Calculated properties

V2ZrN (Cmmm, No. 65)
functional: r²SCAN
ρ: 6.438 g cm⁻³
mean distance to the closest neighbouring atom: 2.068 Å
unit cell dimension a: 4.578 Å
length of lattice vector b: 8.027 Å
length of lattice vector c: 2.908 Å
mean distance between the vanadium site and the 2 closest atoms: 1.995 Å

2H-WSe2 (P63/mmc), -1.5% uniaxial strain along [11-20]
functional: PET-OMAD-S+D3(BJ) (machine-learned potential)
lattice thermal conductivity (κ_xx + κ_yy + κ_zz)/3 at 300 K: 43.87 W m-1 K-1
phonon thermal conductivity perpendicular to the c-axis at 300 K: 63.00 W m-1 K-1
lattice thermal conductivity parallel to c (300 K): 5.602 W m-1 K-1
average lattice thermal conductivity of the isotopically pure crystal at 300 K: 48.27 W m-1 K-1
experimental value: unstrained WSe2 (P63/mmc): thermal conductivity = 40 W/(m K) (in the basal plane, 295 K, time-domain thermoreflectance), thermal conductivity = 2 W/(m K) (along c, bulk)

ordered GdP0.75Sb0.25 (Cmmm, No. 65)
functional: GGA-PBEsol
lowest optical phonon frequency at Γ (imaginary shown as negative): 76.55 1/cm

GaAl3As3Sb (P3m1, No. 156)
functional: optB88-vdW
lowest optical phonon frequency at Γ (imaginary shown as negative): 50.70 1/cm

Mg2Pd3Sb (P-3m1, No. 164), (0001) plane strained biaxially by +1.2%
functional: r²SCAN
lowest optical phonon frequency at Γ (imaginary shown as negative): 65.18 1/cm

BaIn2Te2Se2 (C2)
functional: BEEF-vdW
calculated bandgap energy: 1.39 eV

MgTiRhGa (F-43m, No. 216)
functional: mTASK
m_e*: 1.77 mₑ

Ba2Sr7CaMg2 (I4mm, No. 107)
functional: r²SCAN
formation energy from the elements: 0.00 eV per atom

lead chloride (PbCl2) (P21/m, No. 11), (100) plane strained biaxially by +1%
functional: HSE
largest Pb–ligand distance in the first coordination shell: 3.114 Å
strain component in the direction normal to (100): -1.001 %

YNi4Al (Cmmm)
functional: r²SCAN+rVV10
formation energy from the elements: -0.49 eV per atom

TiZr5C3 (R3, No. 146), lattice parameters set to TiTa5C3 values
functional: GGA-PBEsol
calculated bandgap energy: 0.00 eV

TiRuCoGa (F-43m, No. 216)
functional: LDA
formation energy from the elements: -0.65 eV per atom